Simulation summary

With Stillinger-Weber (force field), we obtain for orthorhombic Cd8SSeTe6 [Pmm2, No. 25] (+1% biaxial strain parallel to (100)) an E_strain of 1.632 meV per atom and an average of the two in-plane principal stresses (tension taken as positive) of 0.815 GPa.
With PBEsol, we obtain for trigonal ordered Mg0.25Zn0.75O [P3m1, No. 156] (uniaxial strain ∥ [0001]: -2%) an average transverse strain of 0.659 %.
Calculations on tetragonal K2TaNbO6 [P4/mmm, No. 123] (external pressure of 4 GPa) with PBEsol yield a cell volume per atom of 12 Å^3/atom.
With MS2, we obtain for orthorhombic titanium orthosilicate [Cmmm, No. 65] a CBM effective mass of 0.87 m_e.
With PBEsol, we obtain for trigonal lanthanum yttrium oxide [P3m1, No. 156] (external pressure of 10 GPa) a lowest zone-center optical phonon frequency (negative if imaginary) of 134.0 cm-1 and a mean clamped-ion dielectric constant of 4.812.
Calculations on Zn4NSbBr2 [I-4m2] with PBE+D3 yield a DOS within ~0.2 eV of E_F of 0.279 states/eV per atom.
In experiments on LaAlO3 (Pm-3m), the volume is 11.11 Å³/atom (diffraction). Calculations on cubic lanthanum aluminum oxide with LDA yield a cell volume per atom of 11 Å^3/atom.
With PBE, we obtain for rhombohedral AuCuCl2 [R3m, No. 160] (external pressure of 1.5 GPa) a calculated band gap of 0.3 eV.
Calculations on rhombohedral LiAgTa2O6 [R32, No. 155] (+1.5% biaxial strain parallel to (0001)) with PBEsol yield an E_strain of 3.515 meV per atom and an average of the two in-plane principal stresses (tension taken as positive) of 3.492 GPa.
With LDA, we obtain for trigonal Ti2NbN3 [P-3m1, No. 164] (-1.2% biaxial strain parallel to (0001)) a DOS within ~0.2 eV of E_F of 0.450 states/eV per atom.
With WC, we obtain for cubic LaIr2 [Fd-3m, No. 227] (remark: doubtful) a DOS within ~0.2 eV of E_F of 0.528 states/eV per atom.
With r2SCAN, we obtain for Zn2SSe [P3m1] (+2% biaxial strain in the (11-20) plane) a m_h* (harmonic average over directions) of 0.400 m_e, an E_strain of 6.548 meV per atom and an average of the two in-plane principal stresses (tension taken as positive) of 2.566 GPa.
Measurements on ZrSe2 (P-3m1) find a density of 5.47 g/cm³. Calculations on ZrSe2 [I41/amd] with r2SCAN yield a ρ_calc of 5.111 g/cm³, an average nearest-neighbor distance ⟨d_NN⟩ of 2.666 Å, a lattice constant a of 5.337 Å, a c-axis length of 11.37 Å and a closest interatomic contact involving zirconium of 2.666 Å.
With r2SCAN, we obtain for Mn2Sb2Al2O9 [Pbam] a net magnetic moment μ of 0.5 μ_B/atom.
With MACE-MPA-0 (machine-learned potential), we obtain for tetragonal Fe4Co3Ni [P4/mmm, No. 123] (uniaxial strain ∥ [110]: +1.5%) a cell volume per atom of 12 Å^3/atom.
Calculations on monoclinic MnCoSb2As2 [Pm, No. 6] (external pressure of 4 GPa) with r2SCAN yield a net magnetic moment μ of 0.3 μ_B/atom.
Calculations on CaCl2-type calcium bromide (uniaxial strain ∥ [010]: -0.5%) with PBE yield an E_strain of 0.038 meV per atom and a tension-positive uniaxial stress of -0.072 GPa.
With HSE06, we obtain for a 2D form of CdMnCl4 (uniaxial ΔL/L_0 = -1% along the in-plane direction orthogonal to a shortest lattice vector) a calculated band gap of 4.7 eV.
With PBEsol, we obtain for a 2D form of ordered ReS1.5Se0.5 (remark: doubtful) a work function of 4.3 eV.
In the lab, MgF2 (P42/mnm) shows a highest zone-centre phonon of 511.2 cm⁻¹ (rutile, single crystal, 300 K, Raman spectroscopy). With PBE+D3, we obtain for rutile magnesium fluoride (remark: without LO-TO splitting) a highest-frequency Γ mode without LO–TO splitting of 490 cm-1.
Calculations on monoclinic PtSn2Nb2S10 [Cm, No. 8] (strained +4.5% in shear between [001] and [010]) with PBE+D3(BJ) (remark: doubtful: the cells may differ in a second way, such as a distortion that only some of them made, so their differences needn't come from the stated change) yield an average nearest-neighbor distance ⟨d_NN⟩ of 2.407 Å and a longest S bond length in the first coordination shell of 2.748 Å.
In experiments on SrTiO3 (Pm-3m), the electronic permittivity is 5.2 (perovskite) and the refractive index is 2.38 (cubic, at 656.3 nm). In experiments on SrTiO3 (phase not stated), the size of the birefringence is 0.001 (single crystal, 99% 18O-substituted, ferroelectric, approximate low-temperature maximum, zero field, rotating analyzer). With PBE, we obtain for cubic strontium titanium oxide [Pm-3m, No. 221] a lowest zone-center optical phonon frequency (negative if imaginary) of -135.0 cm-1, a mean clamped-ion dielectric constant of 6.355, an isotropically averaged refractive index n(λ → ∞) of 2.521 and a linear birefringence (e-ray index minus o-ray index) of 0.000.
Calculations on monoclinic ordered MoS0.25Se1.75 [Pm, No. 6] (uniaxial strain ∥ [100]: +2.4%) with PBE+D3(BJ) yield a cell volume per atom of 20 Å^3/atom.
Calculations on orthorhombic CaZn2NSb [Pmmm, No. 47] (external pressure of 3 GPa) with SevenNet-0 (machine-learned potential) (remark: doubtful: it relaxed to a cell whose proportions differ from the given one's by over 8%) yield a cell volume per atom of 18 Å^3/atom.